Calculated properties

1. BaPbF4 (P4/mmm): GGA-PBEsol unit-cell parameter a 4.253 Å, unit cell dimension c 6.005 Å, crystallographic density D_x 6.430 g/cm3, mean nearest-neighbour distance 2.583 Å
2. Ti₃Ta₂NbMn₃Ru₃ (Cmm2): r²SCAN lowest Γ-point phonon frequency excluding acoustic modes (imaginary reported as negative) 118.5 cm⁻¹
3. CsS (P6̄m2): HSE calculated band gap 2.5 eV
4. MgBeZn₂Se₄ (P3m1): MS1 effective mass of electrons 0.17 m0
5. MnAl₂ (P4/mmm), on the lattice of MnGa2: PET-OMat-S (machine-learned potential) lowest Γ-point phonon frequency excluding acoustic modes (imaginary reported as negative) 199.5 cm⁻¹
6. In4N3Sb (P3m1), on the lattice of In4N3As: PET-OMat-S (machine-learned potential) lowest Γ-point phonon frequency excluding acoustic modes (imaginary reported as negative) 27.46 cm⁻¹
7. MoRuNi2 (I4/mmm): GGA-PBEsol B_0 277 GPa
8. MgZn₂SeTe₂ (Imm2): r²SCAN+D3(BJ) mean high-frequency relative permittivity 6.435, isotropically averaged refractive index n(λ → ∞) 2.537
9. BaMgO₂ (P4/nmm): GGA-PBEsol (remark: without LO-TO splitting) highest Γ-point phonon frequency 548 cm⁻¹
10. ZrWMo₂Si₈ (P4/mmm): HSE E_form -0.5 eV/atom
11. LaAu₂ZnSi (I4̄m2): r²SCAN ρλ figure of merit for c-axis transport 24.20 10⁻¹⁶ Ω m²
12. Mo4IrPt3 (Amm2): GGA-PBEsol (remark: without LO-TO splitting) highest Γ-point phonon frequency 265 cm⁻¹
13. Nb₅Hf (C2/m), -1% uniaxial strain along [100]: GGA-PBEsol lowest Γ-point phonon frequency excluding acoustic modes (imaginary reported as negative) 94.07 cm⁻¹
14. BeCuAgGeTe₄ (I4̄): HSE E_form -0.2 eV/atom
15. ordered In₀.₅Al₀.₅P₀.₇₅Sb₀.₂₅ (Cm): r²SCAN lowest Γ-point phonon frequency excluding acoustic modes (imaginary reported as negative) 55.97 cm⁻¹
16. BaIrRhB2 (I-4m2): HSE C33 134.1 GPa, C44 28.33 GPa, Poisson's ratio ν_H in the Hill approximation 0.246, longitudinal sound speed in the polycrystalline material 4.687 km s⁻¹, v_t (polycrystal) 2.721 km s⁻¹, Θ_D (elastic) 346.1 K
17. orthorhombic lanthanum scandate, +2.4% uniaxial strain along [010], other dimensions held: evGW0@r²SCAN calculated band gap 7.1 eV [experiment: unstrained LaScO3 (Pnma): band gap = 6.0 eV (onset of optical conductivity)]
18. ordered AgTe₀.₂₅S₁.₇₅ (P1), +1.2% biaxial strain in the (001) plane: GGA-PBEsol volume per atom 22 Å^3/atom
19. TaSi (Pnma), -0.5% uniaxial strain along [001]: SevenNet-0 (machine-learned potential) (remark: without LO-TO splitting) highest Γ-point phonon frequency 386 cm⁻¹
20. Be₆S₅O (P31m), +1.6% biaxial strain in the (0001) plane: PET-MAD-S 1.6 (machine-learned potential) volume per atom 13 Å^3/atom
21. LaNiSb₂ (P4/nmm), +0.5% biaxial strain in the (110) plane: GGA-PBEsol volume per atom 24 Å^3/atom
22. cadmium silicon phosphide (Pna2₁), on the lattice of ZnSiP2: HSE (remark: without LO-TO splitting) highest Γ-point phonon frequency 579 cm⁻¹
23. nickel metasilicate (R3̄), -0.75% uniaxial strain along [0001]: GGA-PBEsol calculated band gap 1.0 eV
24. Lu₃GaC (Pm3̄m): GGA-PBEsol volume per atom 20 Å^3/atom
25. PNO (I2₁2₁2₁), +2% biaxial strain in the (010) plane: r²SCAN lowest Γ-point phonon frequency excluding acoustic modes (imaginary reported as negative) 212.4 cm⁻¹, direction-averaged lattice contribution to the thermal conductivity at 300 K 53.15 W m⁻¹ K⁻¹, direction-averaged lattice contribution to the thermal conductivity at 300 K with every element isotopically pure 53.21 W m⁻¹ K⁻¹
26. LaSc₂In₃ (P4/mmm): optB88-vdW calculated band gap 0.0 eV
27. copper dialuminide (Immm): LDA density of states within about 0.2 eV of the Fermi energy 0.333 states/eV per atom, mean Fermi velocity ⟨v_F⟩ 10.84 10⁵ m/s
28. PdRhCo₃ (Cmmm): GGA-PBEsol volume per atom 12 Å^3/atom
29. TaNbCN (Pmm2): r²SCAN E_form -0.8 eV/atom
30. ordered In₀.₅Al₂.₅P₂Bi (P3m1): r²SCAN crystallographic density D_x 4.456 g/cm3, mean nearest-neighbour distance 2.461 Å, unit-cell parameter a 4.074 Å, unit cell dimension c 20.52 Å, mean bond length between the Bi site and its 4 nearest neighbours 2.712 Å
31. Y₇ScO₄ (C2): LDA (remark: doubtful: it includes the strain energy of another functional's geometry) E_form -2.2 eV/atom
32. ZrVW2 (P4/mmm): r²SCAN lowest Γ-point phonon frequency excluding acoustic modes (imaginary reported as negative) 87.99 cm⁻¹, phonon-induced electrical resistivity parallel to the basal plane at 300 K 24.14 micro-ohm cm, phonon-induced electrical resistivity in the c direction at 300 K 39.17 micro-ohm cm, dimensionless electron–phonon coupling λ_el-ph 1.171, electronic mean free path at T = 300 K 2.582 nm